Calculated properties

RPBE gives hexagonal diamond Si (P63/mmc) (+2.25% shear strain between [1-100] and [11-20]) (remark: without LO-TO splitting) a highest Γ-point phonon frequency of 496 cm⁻¹. When unstrained Si (4-layer polytype, P63/mmc) is measured, the highest zone-centre phonon is 516 cm⁻¹ (powder, Raman at room temperature).
DFT (PBEsol) predicts that Ruddlesden-Popper SnBa$_2$O$_4$ (under uniaxial strain of +1.6% in the [001] direction) (remark: without LO-TO splitting) has a highest Γ-point phonon frequency of 621 cm⁻¹.
PET-OMAD-S (machine-learned potential) gives AgCdSb (No. 216) (remark: without LO-TO splitting) a highest Γ-point phonon frequency of 129 cm⁻¹.
DFT (PBE) predicts that hcp Hf (P63/mmc) (at 1.5 GPa) (remark: without LO-TO splitting) has a highest Γ-point phonon frequency of 102 cm⁻¹.
PET-OMAD-S (machine-learned potential) predicts that TaMoC2 (P-3m1) (on the lattice of TaNbC2) (remark: without LO-TO splitting) has a highest Γ-point phonon frequency of 639 cm⁻¹.
DFT (PBE) gives β′-ZnAu (under uniaxial strain of -0.5% in the [111] direction) (remark: without LO-TO splitting) a highest Γ-point phonon frequency of 155 cm⁻¹.
PET-OMAD-S (machine-learned potential) gives Ti$_2$ZrHfN$_2$ (No. 38) (remark: without LO-TO splitting) a highest Γ-point phonon frequency of 594 cm⁻¹.
DFT (PBEsol) gives CaWO4 (I41/amd) (remark: doubtful; without LO-TO splitting) a highest Γ-point phonon frequency of 960 cm⁻¹. In the lab, CaWO4 (I41/a) shows a highest zone-centre phonon of 911 cm⁻¹ (room-temperature Raman scattering).
revPBE predicts that ordered Mg$_{0.5}$Zn$_{0.5}$Se (No. 156) (remark: without LO-TO splitting) has a highest Γ-point phonon frequency of 275 cm⁻¹.
DFT (PBEsol) predicts that B2 MgY (Pm-3m) (+2.4% uniaxial strain along [110], other dimensions held) (remark: without LO-TO splitting) has a highest Γ-point phonon frequency of 230 cm⁻¹.
PET-OMAD-S (machine-learned potential) gives Pd$_2$Hf (No. 139) (remark: without LO-TO splitting) a highest Γ-point phonon frequency of 188 cm⁻¹.
SevenNet-l3i5 (machine-learned potential) gives AlRuTi$_2$ (No. 123) (remark: without LO-TO splitting) a highest Γ-point phonon frequency of 348 cm⁻¹.